Within SevenNet-l3i5 (machine-learned potential), PbCl2 [P21/m] is found to have a volume of 31 Å³/atom. Measurements on PbCl2 (Pnma) find a volume of 25.91 Å³/atom (diffraction).
bcc Nb (ε_biax = -2% in the (001) plane) was studied in vdW-DF-cx, where its volume equals 17 Å³/atom. Experimentally, unstrained Nb (Im-3m) has a volume of 18.56 Å³/atom (diffraction).
Within r²SCAN, Ag2SCl6 [C2/m] is found to have a volume of 23 Å³/atom.
Within PET-OMat-S (machine-learned potential), Ca4AsP11 [P1] is found to have a volume of 23 Å³/atom.